Computed values

crystal	symmetry	system	method	remark	result	expt.
Zr3Te2Se	R32, no. 155	-	HISS	-	calculated band gap 0.00 eV	-
MnGaSi	P4/nmm, no. 129	-	r²SCAN	-	highest zone-centre vibration of the computed cell 471.0 cm⁻¹	-
CdGa2Se4	P-42m, no. 111	in the ZnGa2Se4 lattice	PET-OMAD-S+D3(BJ) (machine-learned potential)	without LO-TO splitting	top optical phonon 276 cm-1	unstrained CdGa2Se4 (I-4): highest zone-centre phonon 257 cm⁻¹ (single crystal, room-temperature Raman)
BeCuAgSnTe4	I-4, no. 82	-	GGA-PBEsol	-	elastic constant C44 28.24 GPa; highest zone-centre vibration of the computed cell 439.8 cm⁻¹; energy of mixing from BeCu2SnTe4 and BeAg2SnTe4 in the I-4 structure 1.721 meV/atom; Poisson's ratio (Hill average) 0.320; longitudinal speed of sound in a polycrystal 3.658 km/s; transverse speed of sound in a polycrystal 1.884 km/s	-
BaLiCuSi	R3m, no. 160	-	r²SCAN	-	density 4.412 g/cm³; mean distance to the nearest neighbour 2.643 Å; lattice constant a 4.307 Å; lattice constant c 16.58 Å; mean distance from the Li site to its 6 nearest neighbours 2.564 Å	-
LaNiRuSn2	I-4m2, no. 119	-	r2SCAN+rVV10	-	energy of formation -0.43 eV/atom	-
SrIn2P2	R-3m, no. 166	-	r²SCAN	-	hole mass (harmonic mean over directions) 0.142 m_e	-
CdHg4Te5	I-4	-	r²SCAN	-	energy of formation -0.27 eV/atom	-
Mg2AuRh	Fm-3m, no. 225	-	r2SCAN-L	-	energy of formation -0.52 eV/atom	-
Pd9Al2Sn	P-3m1, no. 164	-	r²SCAN	-	volume 15.0 Å³/atom	-
La6P4TeSe	C2/m	-	HSE	-	bulk modulus 74 GPa	-
SbS2	C2/m, no. 12	-	rVV10	-	volume 24.6 Å³/atom	-
double perovskite MgLa2GeO6	-	-	r²SCAN	-	volume 11.7 Å³/atom	-
BaRaCaSeO6	F-43m	-	r²SCAN	-	lowest optical phonon at the zone centre (negative if imaginary) 108.4 cm⁻¹; mean electronic relative permittivity 3.896; long-wavelength refractive index (mean over directions) 1.974; birefringence (extraordinary less ordinary index) 0.000	-
CsAgAlF6	C2, no. 5	-	SOGGA	-	volume 18.2 Å³/atom	CsAgAlF6 (Pnma): volume 15.37 Å³/atom (diffraction)
AcF2I	P-3m1	-	r2SCAN+D3(BJ)	-	lattice constant a 4.352 Å; lattice constant c 11.79 Å; density 6.730 g/cm³; mean distance to the nearest neighbour 2.742 Å; shortest distance from I to its first shell of neighbours 3.426 Å; longest distance from I to its first shell of neighbours 3.574 Å	-
Sr4ZnAu	P4/mmm, no. 123	-	rev-vdW-DF2	-	energy of formation -0.27 eV/atom	-
InNbO4	P2/c, no. 13	-	optB86b-vdW	doubtful: it includes the strain energy of another functional's geometry	energy of formation -2.36 eV/atom	-
W2TiMoTe8	P-6m2	+1.5% uniaxial strain along [11-20]	rVV10	-	lowest optical phonon at the zone centre (negative if imaginary) 13.23 cm⁻¹	-
NaLiAgAs	F-43m, no. 216	-	GGA-PBEsol	-	bulk modulus 52 GPa	-
ZrIr2	Cmmm	-	DFT-LDA	-	calculated band gap 0.00 eV	ZrIr2 (Laves, Fd-3m): band gap 0 eV (a metal, no gap)
ordered Sn0.375Si0.625	R3m, no. 160	-	rev-vdW-DF2	-	elastic constant C33 129.8 GPa; elastic constant C44 36.23 GPa; Poisson's ratio (Hill average) 0.227; Vickers hardness (empirical estimate) 6.049 GPa; longitudinal speed of sound in a polycrystal 5.356 km/s; transverse speed of sound in a polycrystal 3.184 km/s	-
ordered Si0.5Ge0.5	P6_3mc, no. 186	under biaxial strain of +1% in the (10-10) plane	PET-MAD-S 1.6 (machine-learned potential)	-	volume 21.7 Å³/atom	-
MgZrTiO5	Cmc2_1, no. 36	-	mBEEF	-	energy of formation -3.42 eV/atom	-
Ge4S5O3	P1	-	r²SCAN	-	mean electronic relative permittivity 4.464; long-wavelength refractive index (mean over directions) 2.113	-
TiAg2In	F-43m	-	SCAN	-	energy of formation -0.02 eV/atom	-
PbGe	P6_3mc, no. 186	-	DFT-LDA	-	volume 29.2 Å³/atom	-
ordered Na0.5Li0.5SnCl3	R3, no. 146	-	GGA-PBEsol	-	energy of formation -1.37 eV/atom	-
YScInN3	P3m1, no. 156	under biaxial strain of -0.75% in the (10-10) plane	PET-MAD-S 1.6 (machine-learned potential)	-	mean lattice thermal conductivity at 300 K 9.999 W/(m K); lattice thermal conductivity across the c axis at 300 K 10.62 W/(m K); lattice thermal conductivity along the c axis at 300 K 8.751 W/(m K); mean lattice thermal conductivity at 300 K with a single isotope of each element 10.01 W/(m K)	-
CsZnI3	Cmc21	-	DFT-LDA	-	mean electron mass 0.31 m_e	-
In2Te	R-3m, no. 166	pressure: 4 GPa	r²SCAN	-	lowest optical phonon at the zone centre (negative if imaginary) 54.97 cm⁻¹	-
Be2Cd3SSe4	Imm2, no. 44	-	PET-MAD-S 1.6 (machine-learned potential)	-	bulk modulus 57 GPa	-